First-principles data

When Se4Te2Ti3 (P-3m1) is calculated with PBE+D3(BJ), the average volume per atom is 22 Å^3/atom.
When As2MnNi (P-3m1) is calculated with SevenNet-l3i5 (machine-learned potential) (remark: not the ground state), the average volume per atom is 15 Å^3/atom.
We ran CHGNet 0.3.0 (machine-learned potential) on ordered CoGe0.5Si0.5 (P21) (under uniaxial strain of +1.5% in the [100] direction) and found that its average volume per atom is 12 Å^3/atom.
When ZrMoO5 (Pm) (+2% biaxial strain in the (010) plane) is calculated with LDA, the average volume per atom is 14 Å^3/atom.
We ran PET-OMat-S (machine-learned potential) on WZrN2 (Pmma) and found that its average volume per atom is 11 Å^3/atom.
When SiTi (Cmmm) (+1.5% (001) biaxial strain) is calculated with GGA-PBE, the average volume per atom is 15 Å^3/atom.
When MnHgSSe (P3m1) (at 1 GPa) is calculated with PET-OMat-S (machine-learned potential), the average volume per atom is 26 Å^3/atom.
When Sn2SSe (Pmn21) is calculated with rev-vdW-DF2, the average volume per atom is 26 Å^3/atom.
When Al3CuPtTi (Amm2) (at 6 GPa) is calculated with PET-MAD-S 1.6 (machine-learned potential), the average volume per atom is 14 Å^3/atom.
We ran GGA-PBEsol on Mn6CuAl (P4/mmm) (remark: doubtful) and found that its average volume per atom is 11 Å^3/atom.
We ran GGA-PBE on wurtzite InN (P63mc) and found that its average volume per atom is 16 Å^3/atom. In experiments on it, the volume is 15.39 Å³/atom (diffraction).
We ran GGA-PBE on Zr5C2N3 (C2/m) and found that its average volume per atom is 13 Å^3/atom.
When AlPtY (P-62m) is calculated with PET-OMat-S (machine-learned potential), the average volume per atom is 20 Å^3/atom.
We ran GGA-PBE on Ga3B2P5 (R3m) and found that its average volume per atom is 17 Å^3/atom.
We ran PBE+D3 on CuSe (P4/nmm) (+2.4% biaxial strain in the (001) plane) and found that its average volume per atom is 19 Å^3/atom. In experiments on unstrained CuSe (P63/mmc), the volume is 19.31 Å³/atom (diffraction).
When Ba3O9PbTi2 (Amm2) is calculated with GGA-PBE, the average volume per atom is 14 Å^3/atom.
When Pt2Ni6GeSi7 (Pm) (-1% biaxial strain in the (001) plane) is calculated with SevenNet-0 (machine-learned potential), the average volume per atom is 13 Å^3/atom.
When IrSe2 (P-3m1) (+2.4% (0001) biaxial strain) is calculated with LDA, the average volume per atom is 19 Å^3/atom. In the lab, unstrained IrSe2 (Pnma) shows a volume of 19.35 Å³/atom (diffraction).
When cubic Cl6K2Sn (Fm-3m) is calculated with GGA-PBEsol, the average volume per atom is 27 Å^3/atom. Experiment gives it a volume of 27.45 Å³/atom (diffraction).
When HfCrCN (P3m1) is calculated with PET-OMat-S (machine-learned potential), the average volume per atom is 10 Å^3/atom.
We ran GGA-PBEsol on MoOS3W (P1) and found that its average volume per atom is 15 Å^3/atom.
We ran AM05 on Cr3Si-type AlNb3 (+1% (110) biaxial strain) and found that its average volume per atom is 17 Å^3/atom.
We ran r²SCAN on Bi2GeSe2Te2 (I-4m2) and found that its average volume per atom is 30 Å^3/atom.
When As4MoNb (Cm) (under uniaxial strain of -1.2% in the [010] direction) is calculated with r²SCAN, the average volume per atom is 18 Å^3/atom.